Calculated properties

orthorhombic Ti2Al in Cmcm, No. 63; DFT-r2SCAN; resistivity times mean free path along worst axis 33.7 ×10⁻¹⁶ Ω m²
hexagonal YNb4S8 in P63/mmc, No. 194; DFT-r2SCAN; nearest neighbours (Nb–S) 2.45 Å; nearest neighbours (Y–S) 2.72 Å
tetragonal Ta4VMo5 in P4/mmm, No. 123; DFT-r2SCAN; unscreened plasma energy of free electrons 7.61 eV; least unscreened plasma energy over polarisations 7.15 eV; lowest plasmon 11.65 eV; plasmonic quality −ε1/ε2 at 633 nm 0.11; sunlight absorbed by an opaque piece 34 %; daylight through a 10 nm film 22 %
orthorhombic Hf2NiIr5 in Pbam, No. 55; DFT-r2SCAN; states at the Fermi level per eV per atom of its element (Hf 5d) 0.24; states at the Fermi level per eV per atom of its element (Ni 3d) 0.58; states at the Fermi level per eV per atom of its element (Ir 5d) 0.55
trigonal Cs3Pb2Br9 in P-3m1, No. 164; r2SCAN+rVV10; calculated band gap 0.00 eV
orthorhombic FeRuIr4 in Pmmm, No. 47; DFT-r2SCAN; site moments (Fe) 3.05 μB; site moments (Ru) 0.09 μB
Pt2NiGe in I4/mcm; DFT-r2SCAN; field gradient Vzz (Ni) -3.08 ×10²¹ V/m²; field gradient's asymmetry (Ni) 0.00; quadrupole coupling size (Ni) 12.0 MHz; highest NQR line (Ni) 6.02 MHz; field gradient Vzz (Ge) -3.10 ×10²¹ V/m²; field gradient's asymmetry (Ge) 0.00
tetragonal HfTi2Zn in P4/mmm, No. 123; DFT-r2SCAN; absorption of a small sphere in water (400 to 700 nm) 15 μm²/μm³; absorption of a small sphere in water (700 to 1350 nm) 4.3 μm²/μm³
orthorhombic Cs2CuCl4 in Pnma, No. 62; r2SCAN+U+rVV10; volume 31.6 Å³ per atom [observed: volume 32.86 Å³/atom (diffraction)]
monoclinic SrLa5Bi6 in C2/m, No. 12; r2SCAN+rVV10; electrons per atom (filled shells, La 5d) 2.0; electrons per atom (filled shells, La 4f) 0.1; band centre from the Fermi level (filled shells, La 4f) -0.68 eV; electrons per atom (filled shells, Bi 6s) 1.7; band centre from the Fermi level (filled shells, Bi 6s) -9.75 eV; electrons per atom (filled shells, Bi 6p) 3.9
tetragonal RhPt2Zn in P4/mmm, No. 123; DFT-r2SCAN; absorption of a small sphere in water (400 to 700 nm) 16 μm²/μm³; absorption of a small sphere in water (700 to 1350 nm) 2.6 μm²/μm³
MnGa2Se4 in I-42m; DFT-r2SCAN; electrons per atom (filled shells, Mn 3d) 5.3; band centre from the valence band top (filled shells, Mn 3d) -2.81 eV; electrons per atom (filled shells, Ga 4s) 1.0; band centre from the valence band top (filled shells, Ga 4s) -7.32 eV; electrons per atom (filled shells, Ga 4p) 1.7; electrons per atom (filled shells, Se 4p) 4.6
tetragonal Ca2YSc in P4mm, No. 99; DFT-r2SCAN; mean Bader basin volume (Ca) 23.4 Å³; mean Bader basin volume (Y) 44.5 Å³; mean Bader basin volume (Sc) 45.2 Å³
orthorhombic Sc2TiIr3 in Cmmm, No. 65; DFT-r2SCAN; mean Bader charge (Sc) 1.62 e; mean Bader charge (Ti) 1.61 e; mean Bader charge (Ir) -1.62 e
tetragonal CaAl2Se4 in I422, No. 97; r2SCAN+rVV10; hole mass (in the ab plane) 0.68 m_e; hole mass (along c) 1.8 m_e
triclinic C8H10BaN4O8 in P-1, No. 2; r2SCAN+rVV10 shifted to the HSE06 gap; refractive index at 589 nm (at 27° from a) 1.51; refractive index at 589 nm (at 29° from b) 1.83; refractive index at 589 nm (at 53° from c) 1.98
orthorhombic CaRhGa4 in Cmcm, No. 63; DFT-r2SCAN; formation energy -0.54 eV per atom
cubic Hf6InSn in Pm-3, No. 200; DFT-r2SCAN; volume 21.6 Å³ per atom
triclinic Tl2NiAs2O6 in P-1, No. 2; DFT-HSE06; calculated band gap 3.28 eV
tetragonal Ta4Ir in I4/m, No. 87; DFT-r2SCAN; reflectance (450 nm) 58 %; reflectance (550 nm) 61 %; reflectance (633 nm) 62 %; reflectance (650 nm) 62 %
orthorhombic Pb3Y2Sn3S12 in Pmc21, No. 26; DFT-HSE06; calculated least direct gap 1.42 eV; calculated band gap with spin-orbit coupling 1.35 eV; calculated least direct gap with spin-orbit coupling 1.38 eV
monoclinic K2ZrTe3 in P21/c, No. 14; r2SCAN+rVV10; electrons per atom (filled shells, K 3p) 6.0; band centre from the valence band top (filled shells, K 3p) -13.95 eV; electrons per atom (filled shells, Zr 4d) 2.8; electrons per atom (filled shells, Te 5s) 1.8; band centre from the valence band top (filled shells, Te 5s) -10.16 eV; electrons per atom (filled shells, Te 5p) 4.8
orthorhombic Rh2SnSb in Pmc21, No. 26; DFT-r2SCAN; reflectance (450 nm) 47 %; reflectance (550 nm) 51 %; reflectance (633 nm) 54 %; reflectance (650 nm) 54 %
VNi2Pt2 in C2/c; DFT-r2SCAN; plasma frequency 2.63 eV; rms Fermi velocity 1.86 ×10⁵ m/s; resistivity times mean free path 14.6 ×10⁻¹⁶ Ω m²; lowest plasma frequency 2.43 eV; highest plasma frequency 2.98 eV; resistivity times mean free path along best axis 11.8 ×10⁻¹⁶ Ω m²
rhombohedral NaLaSeS in R3m, No. 160; r2SCAN+rVV10 shifted to the HSE06 gap; refractive index at long wavelengths 2.29; electronic permittivity 5.24; refractive index at 589 nm 2.43; birefringence at long wavelengths 0.120; birefringence at 589 nm 0.147; Abbe number 12
monoclinic LiTaAs2O6 in C2, No. 5; DFT-r2SCAN; mean electron effective mass 2.70 electron masses
trigonal Zr4Ga2CN in P-3m1, No. 164; DFT-r2SCAN; nearest neighbours (Zr–N) 2.28 Å; nearest neighbours (Zr–C) 2.29 Å; nearest neighbours (Zr–Ga) 2.93 Å
rhombohedral RaSrBiI in R3m, No. 160; r2SCAN+rVV10; electron mass (in the ab plane) 0.42 m_e; electron mass (along c) 0.39 m_e
hexagonal Hf4SnSiC2 in P-6m2, No. 187; DFT-r2SCAN; field gradient Vzz (Sn) -29.0 ×10²¹ V/m²; field gradient's asymmetry (Sn) 0.00; field gradient Vzz (Si) -7.78 ×10²¹ V/m²; field gradient's asymmetry (Si) 0.00; field gradient Vzz (C) 0.20 ×10²¹ V/m²; field gradient's asymmetry (C) 0.00
tetragonal LaCoGa3 in I4mm, No. 107; DFT-r2SCAN; calculated band gap 0.00 eV
rhombohedral SrHgGa2Cl8 in R-3, No. 148; r2SCAN + spin-orbit coupling; r2SCAN gap with the coupling 2.92 eV
KGaH3BP2O10 in C2/c; DFT-r2SCAN; electron density of states mass 0.54 m_e; effective density of conduction states at 300 K 9.9e+18 per cm³; distance to the next conduction band 1.92 eV; hole mass 6.2 m_e; hole density of states mass 9.8 m_e; effective density of valence states at 300 K 7.7e+20 per cm³